DFT results

crystal & space group & case & functional & remark & result & experiment \\
\hline
WZ indium(III) phosphide & - & biaxially strained by -1.5% in the (10$\bar{1}$0) plane & GW (G0W0@r²SCAN) & - & theoretical min. direct gap 1.522 eV & InP (P63mc): band gap = 1.42 eV (nanostructure, 300 K, photoluminescence) \\
Ga3NPAs & Imm2 & - & r²SCANh & - & theoretical min. direct gap 0.671 eV & - \\
tetragonal ZnGa$_2$SnN$_4$ & I$\bar{4}$2m, #121 & lattice fixed to that of ZnGa$_2$GeN$_4$ & r2SCAN & - & theoretical min. direct gap 1.496 eV & - \\
rhombohedral InGa$_2$B$_2$P$_5$ & R3m, #160 & 1.5 GPa & PBEsol & doubtful: the gap is so narrow that the bands may be crossed or inverted & theoretical min. direct gap 0.319 eV & - \\
orthorhombic Ga$_4$AlP$_5$ & Imm2, #44 & - & HSE06 & - & theoretical min. direct gap 2.380 eV & - \\
monoclinic BaSiS$_3$ & C2/m, #12 & - & r²SCANh & - & theoretical min. direct gap 4.150 eV & - \\
tetragonal CsKH$_2$I$_4$ & I422, #97 & lattice fixed to that of CsRbH$_2$I$_4$ & SOGGA11-X & - & theoretical min. direct gap 5.903 eV & - \\
CaPbF6 & Fm-3m & - & HISS & - & theoretical min. direct gap 7.108 eV & - \\
orthorhombic CdPb$_2$S$_3$ & Immm, #71 & biaxially strained by +1.6% in the (001) plane & GW (G0W0@r²SCAN) & - & theoretical min. direct gap 1.879 eV & - \\
orthorhombic SnGeO$_4$ & Pmmm, #47 & +3% uniaxial deformation along [100] & HSE06 & - & theoretical min. direct gap 2.555 eV; strain energy 10.32 meV/atom; uniaxial stress (tension positive) 10.09 GPa & - \\
rhombohedral SrSn$_2$N$_2$ & R$\bar{3}$m, #166 & lattice fixed to that of CaSn$_2$N$_2$ & r²SCANh & - & theoretical min. direct gap 1.905 eV & - \\
rhombohedral aluminium monoselenide (AlSe) & R3m, #160 & - & TPSSh & - & theoretical min. direct gap 3.031 eV & - \\
Sr2SnI6 & C2/m & -1.5% biaxial strain in the (001) plane & HSE06+D3(BJ) & - & theoretical min. direct gap 3.166 eV; strain energy 1.686 meV/atom; half-trace of the in-plane stress tensor (compression negative) -0.439 GPa & - \\
Sc2S2Te & Immm & - & PBEsol0 & - & theoretical min. direct gap 2.796 eV & - \\
hexagonal Ga$_5$C$_3$N & P6$_3$mc, #186 & lattice fixed to that of Al$_5$C$_3$N & HSE06 & - & theoretical min. direct gap 1.677 eV & - \\
rhombohedral Ba$_3$LaY$_3$O$_9$ & R3, #146 & - & HISS+SOC & - & theoretical min. direct gap 5.697 eV & - \\